First-principles data

- Hg2ZnN2 (I4/mmm): PBEsol density 10.73 g/cc, average nearest-neighbor distance 2.086 angstrom, unit-cell parameter a 3.434 angstrom, c lattice constant 12.98 angstrom, mean distance d_avg of the 5 nearest atoms from the Hg site 2.470 angstrom
- ordered Mo0.5W0.5S2, two-dimensional crystal, +3% uniaxial strain in its plane, at right angles to a shortest lattice vector: PBE hole eff. mass (directional harmonic avg.) 2.279 m_e, strain energy 9.747 meV per atom, uniaxial stress as force per unit width (positive for tension) 3.591 N/m
- BaSrTi2O6 (BST 50/50) (P4/mmm): PBEsol Hill-averaged shear modulus GH 115.2 GPa, Young's modulus E in the Hill approximation 285.5 GPa, elastic tensor component C11 340.2 GPa, elastic tensor component C12 99.76 GPa, elastic tensor component C13 106.8 GPa
- Fe (elemental iron) (I4/mmm), -3.6% biaxial strain in the (110) plane: PBEsol average volume per atom 9.9 Å^3/atom; vs experiment: unstrained Fe (Im-3m): volume 11.84 Å³/atom (diffraction)
- TiSiP2O (Cc): PBEsol mean distance d_avg of the 3 nearest atoms from the P site 2.348 angstrom
- PtPd2NiSi4 (Pm): PBEsol average volume per atom 14.0 Å^3/atom
- ScCu3In2O6 (C2/m), +0.5% uniaxial strain along [010]: PBEsol strain energy 0.112 meV per atom, uniaxial stress (+ tensile, − compressive) 0.707 GPa
- B4NPAs2 (P-42m): PBEsol (remark: doubtful: the gap is so narrow that the bands may be inverted) electron band mass 0.34 m_e
- Cs2Mn3GeF12 (R-3m): PBE+U unit-cell parameter a 7.627 angstrom, c lattice constant 19.13 angstrom
- ScN (scandium(III) nitride) (P6_3/mmc): LDA (remark: doubtful: the gap is so narrow that the bands may be inverted) electron band mass 0.31 m_e
- rocksalt tin monocarbide: LDA D(E) averaged from about 0.2 eV below to about 0.2 eV above EF 0.433 states/eV per atom, mean Fermi velocity ⟨vF⟩ 6.695 10⁵ m/s
- HfTaMoC3 (C2/c): PBE density 12.00 g/cc, average nearest-neighbor distance 2.219 angstrom, unit-cell parameter a 5.510 angstrom, b-axis lattice constant 9.522 angstrom, c lattice constant 5.499 angstrom, β angle of the conventional unit cell 109.5 deg